PET-MAD-S 1.6 (machine-learned potential) predicts that TaTi₂HfSi₈ (#6) (remark: without LO-TO splitting) has a highest optical phonon frequency at Γ of 454 cm-1.
revPBE gives AuNaSe (#129) (remark: without LO-TO splitting) a highest optical phonon frequency at Γ of 169 cm-1.
PBEsol predicts that MoW₂Si₆ (#21) ((010) in-plane biaxial strain of -2%) (remark: without LO-TO splitting) has a highest optical phonon frequency at Γ of 453 cm-1.
PBE predicts that W2Mo (P-3m1) (+3% biaxial strain in the (0001) plane) (remark: without LO-TO splitting) has a highest optical phonon frequency at Γ of 200 cm-1.
PBE gives Ba2ZrTiO6 (Fm-3m) (at 7.5 GPa) (remark: without LO-TO splitting) a highest optical phonon frequency at Γ of 802 cm-1.
PET-MAD-S 1.6 (machine-learned potential) predicts that ordered KCd₀.₅Zn₀.₅Bi (#187) (remark: without LO-TO splitting) has a highest optical phonon frequency at Γ of 159 cm-1.
AM05 gives zinc-blende InAs ((110) in-plane biaxial strain of +2%) (remark: without LO-TO splitting) a highest optical phonon frequency at Γ of 205 cm-1. Experiment gives unstrained InAs (F-43m) a highest zone-centre phonon of 221.8 cm⁻¹ (polycrystal, 295 K, micro-Raman).
PBEsol predicts that TiGeO₄ (#113) (remark: without LO-TO splitting) has a highest optical phonon frequency at Γ of 799 cm-1.
PET-OMat-S (machine-learned potential) predicts that Ta4Co7Ni (C2/m) (remark: without LO-TO splitting) has a highest optical phonon frequency at Γ of 368 cm-1.
PBE gives ordered GeS₁.₇₅Se₀.₂₅ (#160) (remark: without LO-TO splitting) a highest optical phonon frequency at Γ of 339 cm-1.
PBE predicts that rock-salt ScN ((001) in-plane biaxial strain of -1.5%) (remark: without LO-TO splitting) has a highest optical phonon frequency at Γ of 337 cm-1. In the lab, ScN (Fm-3m) shows a highest zone-centre phonon of 340.7 cm⁻¹ (film, spectroscopic ellipsometry).
PBE+D3(BJ) gives ZnHgSeTe (R3m) (remark: without LO-TO splitting) a highest optical phonon frequency at Γ of 199 cm-1.
PBEsol predicts that a free-standing 2D crystal of NiBrI (same cell size and shape as NiClI) (remark: without LO-TO splitting) has a highest optical phonon frequency at Γ of 196 cm-1.
PBEsol predicts that ZrAlCN (#123) ((001) in-plane biaxial strain of +1.5%) (remark: without LO-TO splitting) has a highest optical phonon frequency at Γ of 623 cm-1.
PET-MAD-S 1.6 (machine-learned potential) predicts that AlCu₂Ni (#216) (P = 6 GPa) (remark: without LO-TO splitting) has a highest optical phonon frequency at Γ of 339 cm-1.
r²SCAN predicts that C40 CrSi₂ (remark: without LO-TO splitting) has a highest optical phonon frequency at Γ of 492 cm-1. Experimentally, it has a highest zone-centre phonon of 456 cm⁻¹ (single crystal, 295 K, circularly polarised Raman).
MACE-MPA-0 (machine-learned potential) gives AlScO₃ (#12) (remark: without LO-TO splitting) a highest optical phonon frequency at Γ of 742 cm-1.
PBEsol gives GaInS₃ (#161) (+3% biaxial strain in (0001), no Poisson relaxation) (remark: without LO-TO splitting) a highest optical phonon frequency at Γ of 314 cm-1.
PET-OMAD-S (machine-learned potential) gives GaIn₂N₃ (#164) ((10-10) in-plane biaxial strain of +0.75%) (remark: without LO-TO splitting) a highest optical phonon frequency at Γ of 532 cm-1.
PET-OMat-S (machine-learned potential) predicts that ordered Ge₀.₂₅Si₀.₇₅ (#160) ((0001) in-plane biaxial strain of -2%) (remark: without LO-TO splitting) has a highest optical phonon frequency at Γ of 504 cm-1. In experiments on Ge0.25Si0.75 (diamond-type random alloy, Fd-3m), the highest zone-centre phonon is 502 cm⁻¹ (film, 300 K, Raman scattering).
MACE-MPA-0 (machine-learned potential) predicts that NiRu2Co (P-6m2) (remark: without LO-TO splitting) has a highest optical phonon frequency at Γ of 220 cm-1.
PBEsol gives rutile HfO₂ (+3.6% axial strain along [100] at fixed cross-section) (remark: without LO-TO splitting) a highest optical phonon frequency at Γ of 753 cm-1. In the lab, unstrained HfO2 (P21/c) shows a highest zone-centre phonon of 773 cm⁻¹ (Raman scattering).
PBE predicts that RhMo (#166) (+2% biaxial strain in (0001), no Poisson relaxation) (remark: without LO-TO splitting) has a highest optical phonon frequency at Γ of 158 cm-1.
Tersoff (force field) predicts that GeSi7 (Pm) (remark: without LO-TO splitting) has a highest optical phonon frequency at Γ of 530 cm-1.
Tersoff (force field) gives SiGe (R-3m) (+2% biaxial strain in the (0001) plane) (remark: without LO-TO splitting) a highest optical phonon frequency at Γ of 479 cm-1. Experiment gives Si0.5Ge0.5 (diamond-type random alloy, Fd-3m) a highest zone-centre phonon of 490 cm⁻¹ (film, 300 K, Raman scattering).
PBEsol predicts that WZ AlAs (remark: without LO-TO splitting) has a highest optical phonon frequency at Γ of 357 cm-1. Measurements on AlAs (zinc blende, F-43m) find a highest zone-centre phonon of 363 cm⁻¹ (Raman).
r²SCAN predicts that TaLuO₄ (#115) (remark: without LO-TO splitting) has a highest optical phonon frequency at Γ of 675 cm-1.
LDA predicts that GaBAsSb (#156) (remark: without LO-TO splitting) has a highest optical phonon frequency at Γ of 724 cm-1.
SevenNet-l3i5 (machine-learned potential) predicts that NbZrN₂ (#187) (remark: without LO-TO splitting) has a highest optical phonon frequency at Γ of 725 cm-1.
PBE+D3(BJ) gives ordered In₀.₅Ga₀.₅N (#156) (P = 8 GPa) (remark: without LO-TO splitting) a highest optical phonon frequency at Γ of 683 cm-1.
MACE-MPA-0 (machine-learned potential) predicts that PbGaO₂ (#194) (remark: without LO-TO splitting) has a highest optical phonon frequency at Γ of 737 cm-1.
PET-MAD-S 1.6 (machine-learned potential) gives CuGa (P4/mmm) (remark: without LO-TO splitting) a highest optical phonon frequency at Γ of 185 cm-1.